Task: estimate the r2SCAN result for In substituting for Ag (3-fold site) in Ag5Pb2O6 [P-31m] (1 in 10).
Answer: substitution energy -1.52 eV

Q: What does r2SCAN give for Zn3CdO4 [Pm-3m]?
A: The formation energy is -1.36 eV per atom.

Q: What does PBEsol give for a tungsten substitutional on indium (WIn) in AlInO3 [R3c] (1 in 8)?
A: The lattice constant a is 5.148 Å, the lattice constant c is 13.33 Å, the mean distance from the doped site to its 6 nearest neighbours is 2.101 Å and the change in volume per atom is 0.229 %.

Task: estimate the PBE result for SiGe2N4 [Fd-3m].
Answer: volume 9.6 Å³ per atom

Task: estimate the MACE-MPA-0+D3(BJ) (machine-learned potential) result for HfZr2TiS6O2 [C2].
Answer: highest zone-centre vibration of the computed cell 591.9 cm⁻¹

Task: estimate the MACE-MPA-0 (machine-learned potential) result for WMo7N8 [Pmm2].
Answer: bulk modulus 415 GPa

Q: What does vdW-DF give for HfSnS4 [Imma] (remark: doubtful: it includes the strain energy of another functional's geometry)?
A: The formation energy is -1.07 eV per atom.

Q: What does optB88-vdW give for an AlWMo(100) slab [I4mm] (8.1 Å film) (remark: doubtful: it includes the strain energy of another functional's geometry)?
A: The surface energy is 2.96 J/m².

Task: estimate the PBE+D3(BJ) result for a neutral silver antisite on the copper site (AgCu) in AgCuIn2S4 [I-4] (32-atom cell, from the pure elements) (remark: doubtful: it includes the strain energy of another functional's geometry).
Answer: formation energy 0.25 eV

In experiments on Ni (Fm-3m), the mean surface energy is 2.28 J/m² (solid-vapor surface).
Task: estimate the MACE-MPA-0 (machine-learned potential) result for the (111) surface of Ni [Fm-3m] (4.0 Å film).
Answer: surface energy 1.88 J/m²

Q: What does PBEsol give for MgCd4Se5 [I-4m2]?
A: The mean electron effective mass is 0.08 electron masses.

Q: What does revPBE give for a molybdenum substitutional on tantalum (MoTa) in TaNbO5 [Pm] (1 in 4) (remark: doubtful)?
A: The substitution energy is 3.68 eV.

Q: What does PET-MAD-S 1.6 (machine-learned potential) give for SnSi3 [C2/m]?
A: The elastic Debye temperature is 399.8 K.

Q: What does PBE give for HfZr4Ta2N7 [C2/m]?
A: The mean distance from Ta to its 6 nearest neighbours is 2.235 Å.

Q: What does PBEsol give for a sheet of PdPtTeSeS2 (remark: doubtful)?
A: The electron affinity is 3.84 eV.

Task: estimate the r2SCAN result for a neutral Rh vacancy in RhPt [R-3m] (32-atom cell).
Answer: density of states within about 0.4 eV of the Fermi level 1.510 states/eV per atom

In the lab, CsI3 (Pnma) shows a band gap of 1.79 eV (single crystal).
Q: What does HSE06 give for CsI3 (caesium triiodide) [Pnma]?
A: The calculated smallest direct gap is 2.754 eV.

When GaSb (P63mc) is measured, the band gap is 0.84 eV (nanostructure, monochromated valence EELS onset).
Q: What does PBE+D3(BJ) give for a 2H-gallium(III) antimonide(11-20) slab (8.6 Å film)?
A: The calculated smallest direct gap is 1.399 eV.

Task: estimate the PBE result for an aluminum substitutional on silicon (AlSi) (site 3 of 4) in GeSi2C3 [P3m1] (25% Al) (remark: doubtful).
Answer: net spin moment of the cell 0.184 μB and largest spin moment on one atom 0.052 μB

Q: What does LDA give for a (010) thin film of FeTe2 (iron ditelluride) (about 9 Å thick, with S for the outermost Te)?
A: The work function is 5.10 eV.

Task: estimate the r²SCAN+D3(BJ) result for a neutral interstitial hydrogen atom (H_{i}) in NbWMo2S8 [Pmm2] (24-atom cell, from the pure elements).
Answer: formation energy -0.23 eV

Q: What does PBE give for a NiFe(11-20) slab [P-6m2] (6.2 Å film)?
A: The density of states within about 0.2 eV of the Fermi level is 1.025 states/eV per atom, the spin polarisation near the Fermi level is -68.15 % and the largest spin moment on one atom is 3.109 μB.

Task: estimate the PBE+D3(BJ) result for a 2D sheet of BiSbS3 [R3m] (1 layer) (remark: doubtful).
Answer: electron affinity 5.15 eV

Task: estimate the SevenNet-l3i5 (machine-learned potential) result for a neutral copper-site vacancy (VCu) in WMoCuAl5 [P4/mmm] (32-atom cell, from the pure elements).
Answer: formation energy 1.12 eV